Computed values

Formula	Symmetry	System	Functional	Remark	Atomic volume [Å³/atom]	experiment
CrCo4Ga3	P4/mmm	at 12 GPa	LDA	-	10.5	-
Hf<sub>4</sub>N<sub>3</sub>	No. 166	(0001) in-plane biaxial strain of +3%	PBEsol	-	13.5	-
GeSb4S7	P-3m1	-	r²SCAN+rVV10	-	23.5	-
SrMg<sub>2</sub>SnGe	No. 107	-	PET-MAD-S 1.6 (machine-learned potential)	-	25.5	-
Nb<sub>5</sub>Ge<sub>3</sub>	No. 140	(100) in-plane biaxial strain of -0.5%	r²SCAN	-	16.7	-
Sc<sub>2</sub>InO	No. 166	at p = 3 GPa	PBEsol	-	16.0	-
AuCuBi<sub>2</sub>O<sub>2</sub>S<sub>2</sub>	No. 115	-	LDA	-	16.4	-
K2TeBrCl5	I4mm	-1.2% uniaxial strain along [100]	HSE06	-	31.3	-
MnNi5	Imm2	-	PBEsol	not the ground state	10.6	-
Mg<sub>2</sub>Cu<sub>4</sub>SiGeS<sub>6</sub>Se<sub>2</sub>	No. 8	at p = 10 GPa	PBEsol	-	17.5	-
YNiSb	No. 216	-	SCAN	-	20.7	volume = 20.96 Å³/atom (diffraction)
Be<sub>4</sub>Zn<sub>2</sub>Se<sub>5</sub>Te	No. 156	(0001) in-plane biaxial strain of +1%	HSE06	-	20.2	-
Sn<sub>2</sub>GeSiO<sub>8</sub>	No. 82	-	SevenNet-0 (machine-learned potential)	-	10.5	-
SnS (stannous sulfide)	No. 221	-	PBEsol	-	20.9	SnS (Pnma): volume = 24.54 Å³/atom (diffraction)
Sr<sub>2</sub>AlTaO<sub>6</sub> (strontium aluminum tantalate)	No. 123	ordered, space group P4/mmm, 33% unlike pairs	PBEsol	-	12.0	-
Si	I4/mmm	-	r²SCAN	-	14.2	Si (Fd-3m): volume = 20.02 Å³/atom (diffraction)